Simulation summary

hybrid DFT (HSE06) gives pyrochlore Lu2Ti2O7 a computed electronic band gap of 4.43 eV. DFT (r2SCAN) predicts that LiGaB2O5 [Pna21] has a computed electronic band gap of 5.53 eV. DFT (r2SCAN) gives Y3GaGe [Pnma] a crystal density of 5.09 g/cm3, an energy relative to the most stable decomposition products of 120 meV atom⁻¹, a cohesive energy of the solid of 4.51 eV atom⁻¹ and a N(E_F) of 0.55 per eV per atom. DFT (r2SCAN) gives HfFe4Sb [F-43m] a largest local moment of 2.64 Bohr magnetons, a spontaneous magnetization of 1.21 T, a Fermi-level spin polarization magnitude of 85 % and an E(lowest non-FM order) − E(FM) of 108 meV per magnetic atom. GW (G0W0 from r2SCAN) gives IrSbP [P21/c] (start: r²SCAN) a computed electronic band gap of 1.48 eV. DFT (r2SCAN) gives BaO2 [P63/mmc] a volume of 19.8 Å3/atom. Experimentally, BaO2 (I4/mmm) has a volume of 16.33 Å³/atom (diffraction). DFT (r2SCAN) gives Hf2Mn3Fe [P63/mmc] a volume of 15.3 Å3/atom. the learned potential PET-MAD, at its own relaxed structure and not DFT's predicts that LiBe2BO3F2 [P21] has an atomic volume predicted by a machine-learning interatomic potential of 9.99 Å3/atom, a formation energy calculated with a machine-learned force field (MLFF) of -3.033 eV atom⁻¹ and a MLIP-predicted energy above the convex hull of competing phases of 58 meV atom⁻¹. DFT (r2SCAN) predicts that Mg2MnH7 [Fmm2] has a volume of 7.3 Å3/atom. r2SCAN+rVV10 predicts that GeAsH [P3m1] has a magnetic moment of 0.00 μB per atom. r2SCAN+U+rVV10 predicts that Na2V4O9 [P4/n] has a largest local moment of 0.69 Bohr magnetons, a spontaneous magnetization of 0.00 T and an E(lowest non-FM order) − E(FM) of -6 meV per magnetic atom. HSEsol gives KSnAs [R3m] a computed electronic band gap of 0.97 eV. As measured, KSnAs (P63mc) has an optical gap of 0.65 eV (from a Tauc plot for an indirect gap, at an unstated temperature, by diffuse reflectance). DFT (r2SCAN) predicts that delta-Ta2O5 has a crystal density of 8.31 g/cm3, an energy relative to the most stable decomposition products of 282 meV atom⁻¹ and a cohesive energy of the solid of 7.11 eV atom⁻¹. Measurements on Ta2O5 (phase not stated) find a density of 8.2 g/cm³ (given as specific gravity) and a cohesive energy of 7.16 eV per atom (atomization enthalpy at 298 K, from measured heats, thermochemical cycle). r2SCAN+U gives Li2GeVO5 [P4/nmm] (remark: the magnetic order is undecided) a magnetic moment of 0.00 μB per atom. r2SCAN+U+rVV10 predicts that RbMoBr4 [P4/mmm] has a largest local moment of 2.27 Bohr magnetons, a spontaneous magnetization of 0.00 T and an E(lowest non-FM order) − E(FM) of -66 meV per magnetic atom. r2SCAN+rVV10 predicts that thortveitite-type Mn2P2O7 has a magnetic moment of 0.00 μB per atom. DFT (r2SCAN) gives NiPd2Te2 [Ibam] a magnetic moment of 0.00 μB per atom. r2SCAN+rVV10 gives FeHfTe [P-3m1] (no spin) a formation energy per atom of -0.25 eV atom⁻¹. DFT-PBE gives CaBe2Si2 [I4/mmm] a magnetic moment of 0.00 μB per atom. hybrid DFT (HSE06) predicts that Hf2GeSiO8 [I-4] has a computed E_g^dir of 6.63 eV. hybrid DFT (HSE06) predicts that Mg(BF4)2 [P-3m1] has a computed electronic band gap of 10.32 eV. r2SCAN+D4 predicts that HS2O4Cl3 [P1] has a formation energy per atom of -0.81 eV atom⁻¹. DFT (r2SCAN) gives tetragonal LiInO2 a volume of 10.9 Å3/atom. DFT (r2SCAN) predicts that RbVF3 [P63/mmc] has a volume of 16.2 Å3/atom. When RbVF3 (Pm-3m) is measured, the volume is 14.63 Å³/atom (diffraction). PBEsol+DMFT at 600 K, paramagnetic gives cubic perovskite SrRhO3 (double counting: following, kelvin: 600) a charge gap of the paramagnetic DMFT solution of 0.0 eV, a m*/m_DFT from DMFT of 1.5, a γ per formula unit (DMFT) of 18.2 mJ/(mol K²), a largest PM-state long-lived site magnetic moment along one axis calculated with DMFT of 0.5 Bohr magnetons and a largest instantaneous local magnetic moment along one axis from DMFT of 1.37 Bohr magnetons. DFT (r2SCAN) gives EuSc2O4 [Cmcm] a volume of 12.4 Å3/atom. DFT (r2SCAN) gives Eu3BN2Br3 [R-3m] a computed electronic band gap of 0.00 eV. DFT (r2SCAN) predicts that Ca3Ni2Ge7 [Cmmm] has a formation energy per atom of -0.45 eV atom⁻¹. DFT-PBE gives K3PO4 [Pmn21] a computed E_g^dir of 3.49 eV. r2SCAN+rVV10 gives PbSnS3 [Pnma] a volume of 24.6 Å3/atom. DD-r2SCANH predicts that Li2BeO2 [I-42d] has a computed electronic band gap of 10.53 eV. r2SCAN+rVV10 predicts that LiPO2F2 [Cmcm] has a magnetic moment of 0.00 μB per atom.